First-principles data

| compound | symmetry | case | method | remark | result | experiment |
|---|---|---|---|---|---|---|
| Ru4GeSi3 | R3 | neutral Ge vacancy, 32-atom cell | DFT-PBE | - | mean radial shift ⟨Δr⟩ of the defect's first neighbours (negative if inward) -0.067 Å; maximum host-atom displacement Δr_max 0.135 Å | - |
| AuPd | Pm-3m | (110) facet, 11.4 Å film | DFT (LDA) | doubtful | electronic density of states near the Fermi level (within about 0.2 eV) 0.731 states/eV per atom | - |
| SnPbO2 | P4mm | two-dimensional (2D) nanosheet, 5 layers | DFT-HSE06 | doubtful | WF 5.99 eV | - |
| NiPtSi2 | Pmc21 | Cu(Ni) (next to 2 Ni, 2 Pt and 6 Si), 25% Cu | DFT-PBE | - | unit-cell parameter a 3.533 Å; b-axis lattice constant 11.70 Å; unit-cell parameter c 5.429 Å; average bond length at the dopant site (10 nearest neighbors) 2.606 Å; volumetric strain based on volume per atom 1.343 % | - |
| CuNiCo | Imm2 | (010) facet, 5.3 Å film | EAM (force field) | - | surface energy σ 1.82 J/m2 | - |
| InGaScY3N6 | Cm | - | PET-MAD-S 1.6 (machine-learned potential) | - | bulk modulus 163 GPa | - |
| CdSnSSe | R3m | two-dimensional (2D) nanosheet, 3 layers | DFT-r2SCAN | doubtful | ionisation energy 4.89 eV | - |
| GeSiO4 | Cmmm | (100) surface, 6.1 Å film | HSE06@PBE | - | computed lowest direct band-gap energy E_dir 5.182 eV | - |
| ordered In0.5Al0.5N | Cm | (010) facet, 5.0 Å film | BLYP+D3 | doubtful: it includes the strain energy of another functional's geometry | surface energy σ 2.00 J/m2 | - |
| Pt3Ni2La | Cmmm | - | optB88-vdW | - | mean atomic volume 17.3 Å3/atom | - |
| Li3Sb | P63/mmc | (11-20) surface, 4.6 Å film | PET-OMat-S (machine-learned potential) | - | surface energy σ 0.45 J/m2 | - |
| α-lead monoxide | - | two-dimensional (2D) nanosheet, 1 layer | RPBE | doubtful: it includes the strain energy of another functional's geometry | formation energy -1.05 eV/atom | - |
| TiCoLi2O4 | C2/m | - | DFT-PBE | - | largest local magnetic moment (spin contribution) 2.468 μB | - |
| Sc3In2GaN6 | R3 | - | MACE-MPA-0 (machine-learned potential) | - | aggregate shear-wave velocity V_S 3.071 km s⁻¹; Θ_D (elastic) 420.7 K | - |
| NaAsF6 | Fm-3m | (001) surface, 4.0 Å film | DFT (LDA) | - | E_vac − E_CBM 4.48 eV | - |
| InGaPSb | Pmm2 | - | DFT-PBEsol | - | theoretical density 5.215 g/cm^3; average nearest-neighbor distance ⟨d_NN⟩ 2.518 Å; average distance from In to its 4 nearest neighbors 2.666 Å; average distance from Ga to its 4 nearest neighbors 2.531 Å | - |
| AlN | - | neutral Al vacancy in a sheet, 32-atom cell | optB88-vdW | - | cell spin magnetic moment 3 μB; largest local magnetic moment (spin contribution) 0.860 μB | - |
| LaThRu6B4 | P6/mmm | - | DFT-PBEsol | - | formation energy -0.47 eV/atom | - |
| ordered W0.5Mo0.5N | P63/mmc | Mo(W)^0, 32-atom cell | DFT (LDA) | doubtful: the average over energy may be far from the value at the Fermi level itself, and can even change the other way | electronic density of states near the Fermi level (within about 0.4 eV) 0.389 states/eV per atom | - |
| ordered Sc0.5In0.25Ga0.25N | I4/mmm | Co(Ga), 1 in 4 | SevenNet-0 (machine-learned potential) | - | substitution energy 1.56 eV | - |
| SnPbSTe | R3m | (11-20) facet, 4.3 Å film | DFT-HSE06 | - | E_vac − E_CBM 3.29 eV | - |
| copper | - | thin film exposing the (111) face, about 10 Å thick | DFT-r2SCAN | - | WF 4.84 eV | - |
| B19 PdTi | Pmma | - | DFT-PBE | - | unit-cell parameter a 4.590 Å; b-axis lattice constant 2.803 Å; unit-cell parameter c 4.897 Å; theoretical density 8.133 g/cm^3; average nearest-neighbor distance ⟨d_NN⟩ 2.741 Å; separation of the closest pair of atoms 2.741 Å | a = 4.56 Å (powder, X-ray diffraction, on the paper's own axes) |
| La2Sb | I4/mmm | (100) facet, 7.0 Å film | DFT-PBE | - | average nearest-neighbor distance ⟨d_NN⟩ 3.310 Å; slab thickness between the outermost nuclei 5.870 Å; separation of the closest pair of atoms 3.265 Å | - |
| galena (PbS) | Fm-3m | (001) surface, 14.7 Å film | revPBE | doubtful: it includes the strain energy of another functional's geometry | surface energy σ 0.10 J/m2 | - |
| Nb2YLaO8 | C2 | Sn(Nb) (site 2 of 2), 1 in 4 | DFT-PBEsol | - | unit-cell parameter a 7.176 Å; b-axis lattice constant 11.13 Å; unit-cell parameter c 5.154 Å; average bond length at the dopant site (4 nearest neighbors) 2.001 Å; volumetric strain based on volume per atom 0.929 % | - |
| ordered In0.5Al0.5Sb0.5As0.5 | P3m1 | - | SevenNet-0 (machine-learned potential) | - | bulk modulus 48 GPa | - |
| WSeTe | - | two-dimensional (2D) nanosheet | revPBE | doubtful | ionisation energy 5.27 eV | - |
| ordered Sc0.5In0.5N | R-3m | v(In)^0, 28-atom cell, from the pure elements | MACE-MPA-0 (machine-learned potential) | - | formation energy 0.91 eV | - |
| Zr8C3N5 | Cmm2 | - | DFT-PBE | - | electronic density of states near the Fermi level (within about 0.4 eV) 0.265 states/eV per atom | - |
| ordered Ta0.5Nb0.5As0.5P0.5 | Imm2 | Sn(As), 20% Sn | DFT (LDA) | - | electronic density of states near the Fermi level (within about 0.4 eV) 0.320 states/eV per atom | - |
| chromium trifluoride | R-3c | Ni(Cr), 1 in 8 | DFT-PBEsol | - | cell spin magnetic moment 22 μB; largest local magnetic moment (spin contribution) 2.310 μB | - |